Computed values

Compound, Symmetry, System, Theory, Remark, Result, measured
AgCuGa2O4, P-6m2, on the lattice of InCuGa2O4, GGA-PBEsol, doubtful: the gap is so narrow that the bands may be crossed or inverted, theoretical band gap 0.07 eV, -
VFeSb, F-43m, -, r²SCAN, -, Poisson's ratio (Hill average) 0.326; longitudinal speed of sound in a polycrystal 5.780 km/s; transverse speed of sound in a polycrystal 2.935 km/s; elastic Debye temperature 389.7 K, -
Hf3ZrO8, Amm2, -, GGA-PBEsol, -, theoretical smallest direct gap 4.418 eV, -
Pb2F2ClBr, P4mm, -, GGA-PBEsol, -, theoretical band gap 2.88 eV, -
Hf5CuSn3, P63/mcm, -, GGA-PBEsol, -, lattice constant a 8.485 Å; lattice constant c 5.751 Å; density 12.15 g/cm³; mean distance to the nearest neighbour 2.785 Å; shortest distance from Sn to its first shell of neighbours 2.905 Å; longest distance from Sn to its first shell of neighbours 3.586 Å, a = 8.51 Å (X-ray powder diffraction)
LiAgO, I4/mmm, started as I4/mmm, GGA-PBEsol, -, theoretical smallest direct gap 1.638 eV, -
Nd2O2S, P-3m1, -, MACE-MPA-0 (machine-learned potential), -, formation energy -3.19 eV/atom, "formation enthalpy -1734 kJ/mol (powder, average of compiled experimental values)"
Sr2AlTaO6, C2/m, +3% uniaxial strain along [010], GGA-PBE, -, "energy relative to the unstrained cell 9.182 meV/atom; uniaxial stress, positive in tension 7.905 GPa", -
GaIn2As3, Cmcm, -, PET-OMat-S (machine-learned potential), doubtful: it relaxed to a cell whose proportions differ from the given one's by over 8%, volume 26.7 Å³/atom, -
Ag3IBr2, P-3m1, -, LDA, -, volume 23.6 Å³/atom, -
YScIn2N4, P2/m, -, PET-OMat-S (machine-learned potential), without LO-TO splitting, highest zone-center phonon 573 cm-1, -
PbCaTi2O6, P4/mmm, -, GGA-PBEsol, doubtful, electron effective mass 0.60 m_e, -
CoNiAl2, P4/mmm, at 12 GPa, LDA, -, lattice constant a 2.750 Å; lattice constant c 5.585 Å; density 6.748 g/cm³; mean distance to the nearest neighbour 2.389 Å; shortest distance from Ni to its first shell of neighbours 2.404 Å; longest distance from Ni to its first shell of neighbours 2.404 Å, -
MoNbSe4, P-6m2, at 2 GPa, GFN1-xTB (tight binding), -, density of states within about 0.2 eV of the Fermi level 0.789 states/eV per atom, -
YNbO4, P2/c, started as Pc, GGA-PBEsol, -, theoretical band gap 3.38 eV, YNbO4 (C2/c): optical gap 4.1 eV (absorbance spectrum)
PbTi2ZrO6, P4/mmm, -, GGA-PBE, -, density of states within about 0.2 eV of the Fermi level 0.513 states/eV per atom; spin polarisation near the Fermi level 34.80 %; largest spin moment on one atom 0.668 μB, -